First-principles data

| Compound | Symmetry | Method | Bulk modulus [GPa] | experimental value |
|---|---|---|---|---|
| wurtzite cadmium selenide | P6₃mc, #186 | PBEsol | 53 | bulk modulus 53 GPa (wurtzite) |
| CdGa₄O₈Sn | F4̄3m, #216 | MACE-MPA-0 (machine-learned potential) | 126 | - |
| Al₃AsNP | P3m1, #156 | PET-OMAD-S (machine-learned potential) | 91 | - |
| Sc4AlGaN6 | C2 | PBE | 203 | - |